Calculations on the (11-20) surface of Al4PAs2Sb [R3m] (4.1 Å film) with PBE yield an electron affinity of 3.69 eV.
Calculations on Sc₂AlN₃ (010) [Immm] (4.5 Å thick layer) with PBE yield a surface energy of 0.95 J/m².
Calculations on perovskite CdSnO₃ (001) (5.6 Å thick layer) with PBE yield a theoretical band gap of 0.84 eV. Experiment gives bulk CdSnO3 (Pnma) an optical gap of 3.0 eV (at an unstated temperature).
With PBEsol, we obtain for InAs (001) [Pa-3] (7.4 Å thick layer) (remark: doubtful: the cells may differ in a second way, such as a distortion that only some of them made, so their differences needn't come from the stated change) an ionization potential of 5.13 eV. Experimentally, InAs (F-43m) has an ionisation energy of 5.3 eV (photoemission threshold).
With PBEsol, we obtain for orthorhombic MoB a lattice constant a of 3.134 Å, a lattice constant b of 8.465 Å and a lattice constant c of 3.071 Å. In the lab, it shows a = 3.142, b = 8.496, c = 3.072 Å (on the paper's own axes).
Calculations on NaMgF3 [Cmcm] with PET-MAD-S 1.6 (machine-learned potential) yield an energy of formation of -3.51 eV per atom. In experiments on NaMgF3 (Pnma), the formation enthalpy is -1716 kJ/mol (298 K).
Calculations on Ga₂PSb (11-20) [P3m1] (6.1 Å thick layer) with PBEsol yield an ionization potential of 5.03 eV.
With PBEsol, we obtain for Mg3ZnS3Se [Pmm2] (remark: doubtful) a hole mass (harmonic mean over directions) of 0.597 m_e.